First-principles data

AM05 gives tetragonal TaScO₄ in I4̄m2, #119 a calculated minimum direct energy gap of 2.992 eV.
rev-vdW-DF2 predicts that orthorhombic VW₂Ti₃N₆ in Amm2, #38 has a DOS near EF (about ±0.4 eV) of 0.407 states/eV per atom.
DFT (PBE) predicts that trigonal GaAgCo in P3m1, #156 (spin polarization neglected) has a DOS near EF (about ±0.4 eV) of 0.986 states/eV per atom and a ΔE vs. the FM-initialized calculation of 77.75 meV per Co atom.
SevenNet-0 (machine-learned potential) predicts that hexagonal Co₉Mo in P6̄m2, #187 (-0.8% equibiaxial strain in (0001)) has an average volume per atom of 11 Å^3/atom.
hybrid DFT (HSE06) gives monoclinic ZrHfO₄ in P2₁, #4 (at the lattice parameters of HfTiO₄) a calculated band gap of 5.9 eV.
DFT (PBE) predicts that 2H-SiC in P63mc has an energy relative to zinc blende of 2.93 meV per atom.
rigid-ion Morse (force field) gives tetragonal NiNd₂O₄ in I4/mmm, #139 (under an applied pressure of 6 GPa) (remark: not the ground state) an average volume per atom of 13 Å^3/atom. Experimentally, NiNd2O4 (I4/mmm) at ambient pressure has a volume of 12.96 Å³/atom (diffraction).
MACE-MPA-0 (machine-learned potential) gives PbBi2SnO6 in R3 (+1% biaxial strain in the (10-10) plane) a strain energy Es of -1.273 meV per atom and an average in-plane stress (tensile positive) of -0.212 GPa.